Crystal, Symmetry, System, Theory, Remark, Result, experimental value
AsNaPtS₂, P2₁, -, rev-vdW-DF2, -, crystallographic density D_x 5.41 g/cm³, -
MgMoN2, P63/mmc, (0001) surface, r²SCAN+rVV10, -, surface formation energy 2.99 J/m^2, -
sphalerite-type cadmium(II) telluride, -, -, r²SCAN+rVV10, -, formation energy per atom -0.52 eV/atom, "formation enthalpy = -22.1 kcal/mol, or -0.479 eV/atom (zincblende)"
BrCd₂Cl₅Rb₂, Pmc2₁, (110)-oriented surface, r²SCAN+rVV10, -, surface formation energy 0.37 J/m^2, -
Ni-Zn-Ga compound Ni₄ZnGa₃, Cmmm, -, r²SCAN, -, cell volume per atom 11.8 Å^3/atom, -
potassium lanthanum selenide (K₂La₂Se₃), R3̄m, -, rev-vdW-DF2, -, magnetization M 0.00 μ_B/atom, -
Pb6Y2HfSn2Te13, P-1, -, r²SCAN, -, r2SCAN electronic dielectric constant 15.26, -
KO₄Te₂Ti₅, P4/mmm, -, GGA-PBEsol, -, B_0 72 GPa, -
Lu-Pt-Cu compound Lu₆Pt₇Cu, R3̄, -, MS2, -, magnetization M 0.00 μ_B/atom, -
CuAlCl4, I-4, -, HSE, -, computed minimum direct band gap 4.69 eV; crystallographic density D_x 2.31 g/cm³; ΔE vs. competing phases -39 meV atom⁻¹, "CuAlCl4 (P-42c): optical gap = 4.39 eV (powder, diffuse reflectance)"
TlAgCd2As2Se6, I-42m, -, HSE, -, computed VBM–CBM gap 1.84 eV, -
W-Ni-Ru compound W₂NiRu, Pmmn, -, revTPSS, -, cell volume per atom 13.7 Å^3/atom, -
GdO₂₈Sn₂TaV₈, Pc, -, r²SCAN, the magnetic order is undecided, magnetization M 0.17 μ_B/atom, -
cesium radium oxide (Cs₂RaO₂), R3̄m, -, r²SCAN+rVV10, -, magnetization M 0.00 μ_B/atom, -
Hf-Ni-Hg-Al compound Hf₁₆Ni₃₁HgAl₁₆, Cm, -, r²SCAN, -, formation energy per atom -0.60 eV/atom, -
barium titanium oxide (Ba₂Ti₃O₈), Pmmn, (011)-oriented surface, r²SCAN, may be polar, surface formation energy 1.27 J/m^2, -
bismuth magnesium scandium oxide (BiMg₆ScO₉), P2₁/m, -, r²SCAN+U, -, cell volume per atom 11.8 Å^3/atom, -
ruthenium oxide (Ru₂O₅), P4₂/mnm, -, r²SCAN, -, formation energy per atom -0.94 eV/atom, -
In₂O₅Si, C2/c, -, r²SCAN+rVV10, -, cell volume per atom 12.4 Å^3/atom, -
FIPt₂Sb₂Sr₃, R3m, -, "r²SCAN+rVV10, with faces that a learned potential relaxed and DFT didn't", -, "nanoparticle formation energy ΔE_f at a size of 5 nm, using slab models relaxed only with a machine-learned interatomic potential -1.525 eV/atom", -
m-zirconium oxide, -, temperature: 1000, "PET-MAD, by classical dynamics", -, average coefficient of linear thermal expansion between 300 K and 1000 K from MD simulations using a universal machine-learning potential 8.6 ppm/°C, -
NaSr4SiS4, Pban, -, r²SCAN, -, cell volume per atom 26.9 Å^3/atom, -
Ca2BiScO6, P21/c, -, GGA-PBEsol, -, magnetization M 0.00 μ_B/atom, -
BaLaGaTaN3, Cmcm, -, r²SCAN, -, cell volume per atom 18.6 Å^3/atom, -
potassium zinc selenide (K₂ZnSe₂), Ibam, (110)-oriented surface, r²SCAN+rVV10, -, surface formation energy 0.35 J/m^2, -
Tl2ReTc3O16, P1, -, r²SCAN+rVV10, -, computed VBM–CBM gap 1.26 eV, -
ordered Ta₀.₅Nb₀.₅, P4₂/mmc, -, r²SCAN, -, crystallographic density D_x 12.28 g/cm³; ΔE vs. competing phases 76 meV atom⁻¹; cohesion energy 7.12 eV/atom; density of states at the Fermi energy 0.94 per eV per atom, -
BaLaLiO₆W, R3, -, r²SCAN, -, computed minimum direct band gap 3.62 eV, -
FeMoO4Cl, P4/nmm, -, r²SCAN+U+rVV10, -, crystallographic density D_x 3.69 g/cm³; ΔE vs. competing phases 11 meV atom⁻¹, -
AuS₁₆Sc₃₁Se₃₂, C2/m, -, r²SCANh, -, computed E_g (with SOC) 1.55 eV; crystallographic density D_x 4.13 g/cm³; ΔE vs. competing phases 19 meV atom⁻¹, -
zinc beryllium sulfide (ZnBe₂S₃), P3₁, -, r²SCAN, -, B_0 90 GPa, -
LaNb3W3MoS14, P-6, -, r²SCAN+rVV10, -, crystallographic density D_x 5.53 g/cm³; cohesion energy 5.71 eV/atom, -